Simulation summary

At the r2SCAN meta-GGA level, Sn substituting for Al in KNaAl2Si2 (P4mm) (1 in 16) shows an average distance from the dopant site to its 4 nearest neighbors of 2.675 Å.
At the r2SCAN meta-GGA level, neutral antisite Se on the Sb sublattice (5-fold site) in triclinic KSb<sub>2</sub>Se<sub>4</sub> (P-1) (supercell size: 28 atoms) shows a total magnetic moment per cell of 0.999 μB and a max. atomic spin moment m<sub>s</sub> of 0.285 μB.
At the vdW-DF2 level, I replacing Te (6-fold site) in rhombohedral GeAs<sub>2</sub>Te<sub>4</sub> (R-3m) (on 1 of 16 sublattice sites) (remark: doubtful: it includes the strain energy of another functional's geometry) shows a substitution energy E<sub>sub</sub> of -0.72 eV.
At the GGA-PBEsol level, Cd3AlGa2Bi3Te3 (Cm) shows a mean atomic volume of 32.9 A^3/atom.
At the HISS level, an atomically thin sheet of monoclinic ordered SnS<sub>1.2</sub>Se<sub>0.8</sub> (C2/m) (1-layer-thick film) shows a calculated energy band gap of 2.07 eV. In the lab, bulk SnS1.2Se0.8 (alloy, P-3m1) shows an optical gap of 1.71 eV (300 K, piezoreflectance).
According to r2SCAN meta-GGA, a neutral Al vacancy in Zr2V3Al (R-3m) (24-atom cell, from the pure elements) has a formation energy of 3.91 eV.
According to HSE06 hybrid DFT, a neutral H interstitial in tetragonal La<sub>3</sub>CuN<sub>3</sub> (P4/mmm) (28-atom supercell, referenced to the pure elements) (remark: doubtful: it includes the strain energy of another functional's geometry) has a formation energy of -0.24 eV.
At the HISS level, the (001) surface plane of scheelite-type barium molybdate (film thickness 6.3 Å) shows a calculated lowest direct band-gap energy E<sub>dir</sub> of 6.416 eV. Experiment gives bulk BaMoO4 (scheelite, I41/a) an optical gap of 4.5 eV (powder, ball-milled 5 h at 500 rpm, crystallite size 24 nm, UV-Vis absorption).
At the r2SCAN meta-GGA level, Sr replacing Ba in monoclinic BaZrAs<sub>2</sub>O<sub>8</sub> (C2/m) (on 1 of 4 sublattice sites) shows an a of 8.589 Å, a unit-cell edge length b of 5.589 Å, a c-axis lattice parameter of 7.899 Å, an average distance from the dopant site to its 6 nearest neighbors of 2.637 Å and a change in average atomic volume of -1.617 %.
At the PBEsol+U level, a neutral Xe interstitial in trigonal CaInVF<sub>6</sub> (P312) (supercell size: 27 atoms) shows a total magnetic moment per cell of 6 μB and a max. atomic spin moment m<sub>s</sub> of 1.960 μB.
At the optB88-vdW level, mitrofanovite Pt<sub>3</sub>Te<sub>4</sub> shows a D(E) averaged from about 0.4 eV below to about 0.4 eV above E<sub>F</sub> of 0.371 states/eV per atom.
At the r2SCAN meta-GGA level, the (11-20) surface plane of rhombohedral BaAuZnIn (R3m) (film thickness 9.1 Å) shows a γ<sub>surf</sub> of 0.62 J/m^2.
At the OFR2 level, the (010) surface plane of monoclinic Cs<sub>2</sub>Zn<sub>2</sub>STe<sub>2</sub> (C2/m) (film thickness 11.0 Å) shows an IP of 4.35 eV.
According to HSE06 hybrid DFT, the (110) surface of MgYNiCu (F-43m) (6.9 Å film) has a calculated energy band gap of 0.00 eV.
According to HSE06 hybrid DFT, the (100) surface plane of orthorhombic Ca<sub>2</sub>Ni<sub>2</sub>Zn (Immm) (film thickness 4.1 Å) (remark: doubtful: it includes the strain energy of another functional's geometry) has a γ<sub>surf</sub> of 0.85 J/m^2.
At the HSEsol level, the (101) surface of SrLa3Zn2 (P4/mmm) (14.5 Å film) shows a calculated energy band gap of 0.00 eV.